Calculated properties

Compound & Symmetry & System & Method & Remark & Result & expt. \\
\hline
GaAlO3 & R3c & - & WC & - & calculated direct band gap 3.969 eV & GaAlO3 (alloy, R-3c): band gap = 6.45 eV (film, XPS energy-loss onset) \\
RuCo2Si6 & P-3m1 & at 5 GPa & PBE & - & cell volume per atom 13.3 Å³/atom & - \\
titanium ditelluride & P63/mmc & - & rev-vdW-DF2 & - & cell volume per atom 27.5 Å³/atom & TiTe2 (P-3m1): volume = 26.76 Å³/atom (diffraction) \\
In3GaS6 & R3 & +1.5% uniaxial deformation along [11-20], cell otherwise fixed & HSE06@PBE & doubtful: the step to a band edge, which was taken from another method's bands, may not hold here & calculated direct band gap 1.069 eV & - \\
hafnium ditelluride & P-3m1 & (0001) in-plane biaxial strain of +2%, no out-of-plane cell relaxation & LDA & - & N(E) within ~0.2 eV of EF 0.281 states/eV per atom; average vF 4.529 10⁵ m/s & - \\
tetradymite-type Sb2SeTe2 & - & biaxial ε∥ = -0.75%, (0001) plane & PBE+D3(BJ) & - & cell volume per atom 29.5 Å³/atom & unstrained Sb2SeTe2 (R-3m): volume = 30.32 Å³/atom (302 K, diffraction) \\
HfZrC2 & P4/mmm & - & rSCAN & - & calculated VBM–CBM gap 0.00 eV & - \\
Mg2CaSn2S5 & I4/mmm & - & PET-OMat-S (machine-learned potential) & - & cell volume per atom 22.2 Å³/atom & - \\